Computed values

ScRuPtSn (I4̄m2); DFT-PBEsol; theoretical E_g 0.00 eV
Ag₂MoBr₆ (R3̄), 2D sheet, 2 layers thick; r2SCAN+rVV10; density of states within about 0.2 eV of the Fermi energy 0.610 states/eV per atom; spin polarization ratio near the Fermi energy 93.84 %; highest spin moment of any atom 1.967 μ_B
Tl₂TiCl₂Br₄ (C2/m); DFT-HSE06; mean atomic volume 31.1 Å3/atom
Y3Pd (Pnma), (100) surface, 7.0 Å film; mBEEF; theoretical E_g 0.00 eV; vs expt.: bulk Y3Pd (Pnma): band gap 0 eV (metallic, no gap)
chalcopyrite AgGaS₂, Y_Ag center, 1 out of 16; DFT (LDA) (remark: doubtful: the moment doesn't fit the electron count, so bands are partly filled on this k-mesh); M_tot per cell 0.811 μ_B; highest spin moment of any atom 0.146 μ_B
Zr₄AgZn (110) (P4/mmm), 6.9 Å thick film; DFT-PBEsol; surface formation energy 1.83 J/m2
Rb₂PdF₃Cl (Amm2); DFT-PBEsol; Debye temperature from elastic constants 189.3 K
BeCdSe₂ (Pna2₁); SCAN (remark: doubtful: it includes the strain energy of another functional's geometry); heat of formation -0.79 eV per atom